Calculated properties

HISS run on CdAlSbSe in R3m finished: theoretical band gap Eg = 1.54 eV
PBEsol+SOC run on W₂CoIr₃ in No. 166, with the lattice vectors of Nb₂CoIr₃ finished: N(E) within ~0.2 eV of EF = 1.314 states/eV per atom, maximum site-projected spin moment = 0.870 Bohr magnetons, magnitude of the largest atomic orbital magnetic moment = 0.147 Bohr magnetons
DFT-LDA run on Ca₃Sr₃As₄P₂ in No. 189, with the lattice vectors of Ba₃Sr₃As₄P₂ (remark: doubtful) finished: N(E) within ~0.4 eV of EF = 0.169 states/eV per atom
DFT-LDA run on CaCl2 in Fm-3m (remark: doubtful: it includes the strain energy of another functional's geometry) finished: formation energy per atom = -2.61 eV/atom [experiment: CaCl2 (Pnnm): formation enthalpy = -795.7 kJ/mol (298 K, experimental value from the JANAF tables)]
HSE06 hybrid DFT run on BaCuP in No. 194 finished: formation energy per atom = -0.88 eV/atom
r2SCAN+rVV10 run on SnTiS₂Se₂ in No. 156 finished: a = 3.625 angstrom, lattice parameter c = 24.21 angstrom, density = 4.684 g/cm³, mean nearest-neighbour distance = 2.545 angstrom
r2SCAN meta-GGA run on LaLu₃O₆ in No. 31 (remark: without LO-TO splitting) finished: highest phonon wavenumber at q = 0 (without LO–TO splitting) = 601 1/cm
HISS run on ordered In₀.₅Ga₀.₂₅Al₀.₂₅Se in No. 5, biaxially strained by +4.5% in the (001) plane finished: theoretical minimum direct energy gap = 2.399 eV
r2SCAN meta-GGA run on KCu₃Se₂ in No. 164 finished: hole eff. mass (directional harmonic avg.) = 0.576 m_0
PET-OMAD-S (machine-learned potential) run on NbMo in No. 35 finished: bulk elastic modulus = 199 GPa
r2SCAN meta-GGA run on CsNbO3 in P4mm (remark: doubtful) finished: CBM effective mass = 0.53 m_0
DFT (PBEsol) run on ScAuO2 in R-3m, +1% biaxial strain in the (0001) plane finished: energy difference ΔE with respect to the unstrained lattice = 1.627 meV atom⁻¹, direction-averaged in-plane stress σip (positive for tension) = 2.069 GPa
HSE06 hybrid DFT run on ZnO, +1% uniaxial deformation along [11̄00] finished: theoretical minimum direct energy gap = 2.342 eV [experiment: unstrained ZnO (P63mc): band gap = 3.37 eV (powder, 10 K, photoluminescence)]
r2SCAN meta-GGA run on NaCuHgHfSSe3 in P1 finished: density = 5.787 g/cm³, mean nearest-neighbour distance = 2.451 angstrom, a = 5.941 angstrom, lattice constant b = 6.026 angstrom, lattice parameter c = 7.175 angstrom, mean distance d_avg of the 4 nearest atoms from the Hf site = 2.494 angstrom
r2SCAN meta-GGA run on Pt₈NiPd in No. 83, biaxially strained by +1.6% in the (001) plane (remark: doubtful: the run may have ended in a false, metastable or unconverged electronic or spin state) finished: net spin moment = 0.30 μ_B/atom
AM05 run on MnNi₃Ga₂ in No. 164, +1.5% biaxial strain parallel to (0001), zero out-of-plane strain finished: net spin moment = 0.67 μ_B/atom
PBE0 run on ordered Cd₀.₂₅Zn₀.₇₅Te in No. 160 finished: theoretical band gap Eg = 2.57 eV
HSE06 hybrid DFT run on Au₂HgGeS₂Te₂ in No. 42 finished: formation energy per atom = -0.10 eV/atom
PET-OMat-S (machine-learned potential) run on Ga₃P₂As in No. 119, biaxially strained by -1% in the (001) plane finished: atomic volume = 21.5 Å³/atom
SevenNet-0 (machine-learned potential) run on TaNiCuSi2 in I-4m2 finished: softest optical mode frequency at q = 0 (negative if unstable) = 40.09 1/cm
HISS+SOC run on kesterite Cu₂ZnGeTe₄, +2% [100] uniaxial strain, lateral dimensions fixed finished: theoretical minimum direct energy gap = 0.920 eV, energy difference ΔE with respect to the unstrained lattice = 2.555 meV atom⁻¹, uniaxial stress σ (positive in tension) = 1.489 GPa
PBEsol+DMFT run on Sc₂NiAl in No. 123 finished: max. long-lived d moment (PM state) = 0.092 Bohr magnetons, largest instantaneous d-shell magnetic moment = 1.030 Bohr magnetons, mass enhancement m*/m = 1.129
DFT-LDA run on Ca₂Ni in No. 140 finished: N(E) within ~0.2 eV of EF = 0.654 states/eV per atom
rVV10 run on W2TiMoTe8 in Pmm2 finished: N(E) within ~0.4 eV of EF = 0.490 states/eV per atom, Voigt–Reuss–Hill shear modulus = 23.39 GPa, aggregate Young's modulus Y (VRH) = 58.47 GPa, Poisson's ratio νH in the Hill approximation = 0.250